Computed values

Calculations on CuBS2 [I-42d] (+2% biaxial strain in the (110) plane) with evGW0@r2SCAN yield a calculated direct band gap of 2.575 eV. Experimentally, unstrained CuBS2 (I-42d) has a band gap of 3.61 eV (powder, UV-Vis diffuse reflectance). Calculations on YPt2B2C [I4/mmm] with HSE06 yield an average DOS within approximately ±0.2 eV of the Fermi level of 0.285 states/eV per atom. With r2SCAN+D3(BJ), we obtain for MgZn2SeTe2 [P3m1] (remark: doubtful: it includes the strain energy of another functional's geometry) an enthalpy of formation of -0.7 eV atom⁻¹. Calculations on orthorhombic VCa2O3 [Immm, No. 71] (-0.8% uniaxial strain along [010]) with HLE16 yield a calculated band gap E_g of 1.7 eV. Calculations on tetragonal PdNbHf [P4/nmm, No. 129] with r²SCAN yield a volumetric mass density of 11.55 g/cc, an avg. NN distance r_NN of 2.759 angstrom, a lattice parameter a of 3.416 angstrom, a lattice parameter c of 9.310 angstrom and an average nearest-neighbor distance at the 14-coordinate Pd site of 3.030 angstrom. Calculations on Cu6Ag2Ge [Imm2] with PBEsol yield a mean atomic volume of 13 Å³/atom. Calculations on moncheite (platinum ditelluride) (-1.6% biaxial strain in the (0001) plane) with rSCAN yield an average DOS within approximately ±0.2 eV of the Fermi level of 0.365 states/eV per atom, a Fermi-surface average of v_F of 5.043 10⁵ m/s, a strain energy per atom of 6.140 meV per atom and a ⟨σ_∥⟩ (tension positive) of -2.368 GPa. Calculations on rhombohedral SnCl3 [R-3, No. 148] with rVV10 (remark: without LO-TO splitting) yield a highest optical phonon frequency at Γ of 349 1/cm. With HSE06, we obtain for tetragonal IrCsRb2Cl6 [I4/m, No. 87] a lowest zone-center optical phonon frequency (negative if imaginary) of -25.05 1/cm. With Stillinger-Weber (force field), we obtain for rhombohedral ordered Cd0.4Hg0.6Se [R3m, No. 160] (remark: without LO-TO splitting) a highest optical phonon frequency at Γ of 249 1/cm. Calculations on L12 yttrium trialuminide with HSEsol yield a calculated band gap E_g of 0.0 eV. Calculations on Ba2Ca4Sr3Mg3 [C2/m] with PET-MAD-S 1.6 (machine-learned potential) yield a bulk modulus B of 15 GPa. Calculations on trigonal Al2InAs2Sb [P3m1, No. 156] with PBEsol+D3 yield an isotropic aggregate V_S of 2.587 km s⁻¹ and an elastic Debye temperature θ_D of 288.2 K. With HISS+SOC, we obtain for SrCaI4 [P2/m] (+1% biaxial strain in the (100) plane) a calculated direct band gap of 4.795 eV. With LDA, we obtain for Mo2TiC3 [I4/mmm] an average DOS within approximately ±0.2 eV of the Fermi level of 0.461 states/eV per atom. With r²SCAN, we obtain for MgCd2Hg2S5 [R3m] an electron band mass of 0.11 m0. Calculations on rhombohedral Pt2PdSe6 [R-3, No. 148] with r2SCAN+rVV10 yield an enthalpy of formation of -0.4 eV atom⁻¹. With r²SCAN, we obtain for rhombohedral Ga4HgP4Te [R3m, No. 160] (-1.2% biaxial strain in the (0001) plane) a mean atomic volume of 22 Å³/atom. Calculations on tetragonal Ni2Zr2Ca [I4/mmm, No. 139] with rev-vdW-DF2 yield an enthalpy of formation of -0.2 eV atom⁻¹. Calculations on AlB2-type zirconium boride [P6/mmm, No. 191] with LDA yield an average DOS within approximately ±0.2 eV of the Fermi level of 0.102 states/eV per atom. Calculations on Ti2MoS5Se [Cm] with SCAN+rVV10 yield an average DOS within approximately ±0.2 eV of the Fermi level of 0.430 states/eV per atom. Calculations on tetragonal Al2CuRh [P4/mmm, No. 123] with HSE06 (remark: without LO-TO splitting) yield a highest optical phonon frequency at Γ of 326 1/cm. Calculations on monoclinic BaAs3 [C2/m, No. 12] (+0.8% biaxial strain in the (001) plane) with PET-OMAD-S (machine-learned potential) yield a lowest zone-center optical phonon frequency (negative if imaginary) of 42.19 1/cm. With PBEsol, we obtain for orthorhombic Li3Cl2At [Imm2, No. 44] an enthalpy of formation of -1.6 eV atom⁻¹.